| Compound | Symmetry | Case | Functional | Heat of formation [eV per atom] | observed |
|---|---|---|---|---|---|
| NiW2Se4Cl2 | P-3m1 | - | r²SCAN+rVV10 | -0.8 | - |
| BaIr2Be2 | I4/mmm | - | DFT (PBEsol) | -0.3 | - |
| Nb2Ge | Pnma | - | r2SCAN meta-GGA | -0.5 | - |
| SbAs3O6 | P213 | - | HSE06 hybrid DFT | -1.2 | - |
| alpha-Ta5Si3 | - | - | r2SCAN meta-GGA | -0.7 | formation enthalpy -334.9 kJ/mol |
| Po2Te | P-3m1 | - | r2SCAN meta-GGA | 0.0 | - |
| In2SiSe | I-42d | - | HSE06 hybrid DFT | -0.2 | - |
| Pb4Sn2TaSbO13 | P21 | - | r2SCAN meta-GGA | -1.9 | - |
| zinc-blende BeO | - | - | r²SCAN+rVV10 | -3.0 | BeO (P63mc): formation enthalpy -611 kJ/mol (from combustion enthalpy of the element) |
| Hf2Co2SnBi | P-4m2 | - | r2SCAN meta-GGA | -0.3 | - |
| ZrNbCN | P4/nmm | - | r2SCAN meta-GGA | -1.3 | - |
| V2Mo | P-3m1 | spin polarisation off | r2SCAN meta-GGA | -0.1 | - |
| Ba2WO5 | Pnma | - | HSE06 hybrid DFT | -2.7 | - |
| Mg2Be8Se9S | P-4m2 | - | r²SCAN+rVV10 | -1.0 | - |
| AlTeI | Pbca | - | HSE06 hybrid DFT | -0.7 | - |
| hexagonal NbB2 | - | - | r2SCAN meta-GGA | -0.8 | formation enthalpy -198 kJ/mol (298 K, calorimetry) |